Q: What does PET-OMAD-S (machine-learned potential) give for Ag3Cu3Sn2 (#25) (+2% biaxial strain in the (001) plane)?
A: The energy relative to the unstrained cell is 3.426 meV/atom and the mean in-plane stress, positive in tension is 1.972 GPa.

Task: estimate the DFT-r2SCAN result for NbNiGe2Si2 (F222).
Answer: density of states within about 0.2 eV of the Fermi level 0.604 states/eV per atom

Q: What does DFT (LDA) give for a 2D sheet of HfTiSe4 (on the lattice of HfZrSe4) (remark: doubtful: the gap is so narrow that the bands may be crossed or inverted)?
A: The calculated band gap is 0.10 eV.

Task: estimate the PBE+D3(BJ) result for TaWS2Se2 (#187) (+1.6% uniaxial strain along [11-20]).
Answer: volume 19.5 Å³/atom

In the lab, VN (Fm-3m) shows a shear modulus of 159 GPa (isotropic average) and a Young's modulus of 380 GPa (cubic, 298 K). In the lab, VN (Fm-3m) shows a C11 of 533 GPa (film, line-focus acoustic microscopy). In the lab, VN (cubic, Fm-3m) shows a C12 of 142 GPa (epitaxial single-crystal film on MgO(001), 2.6 um thick, SAW velocity directional variation).
Q: What does DFT (LDA) give for VN (#225)?
A: The density of states at the Fermi level is 0.834 states/eV per atom, the mean Fermi velocity is 4.679 10⁵ m/s, the shear modulus (Hill average) is 189.0 GPa, the Young's modulus (Hill average) is 484.1 GPa, the elastic constant C11 is 747.3 GPa and the elastic constant C12 is 177.6 GPa.

Task: estimate the DFT-PBE result for WTi4C5 (R-3m).
Answer: lattice constant a 3.065 Å, lattice constant c 37.72 Å, density 7.068 g/cm³, mean distance to the nearest neighbour 2.164 Å, shortest distance from W to its first shell of neighbours 2.174 Å and longest distance from W to its first shell of neighbours 2.174 Å

Q: What does RPBE give for TaNbMo2Co8 (P3m1) (remark: doubtful: it includes the strain energy of another functional's geometry)?
A: The energy of formation is -0.03 eV/atom.

Task: estimate the DFT-PBE result for Ag2TeO3 (#12) (-3% uniaxial strain along [100], other dimensions held) (remark: doubtful).
Answer: hole mass (harmonic mean over directions) 1.333 m_e

Q: What does DFT-PBE give for Ti6AlSiC4 (#187)?
A: The volume is 12.4 Å³/atom.

Q: What does DFT-PBE give for a 2D sheet of PbSeO3 (+3% biaxial strain in its plane)?
A: The calculated smallest direct gap is 3.646 eV.

Q: What does HSE06@PBE give for GeSi3 (#8) (-2% biaxial strain in the (001) plane)?
A: The calculated band gap is 0.89 eV.

As measured, unstrained Tl2CdSnTe4 (I-42m) has a volume of 32.02 Å³/atom (175 K, diffraction).
Task: estimate the DFT-PBE result for Tl2CdSnTe4 (#121) (-0.75% uniaxial strain along [110]).
Answer: volume 34.4 Å³/atom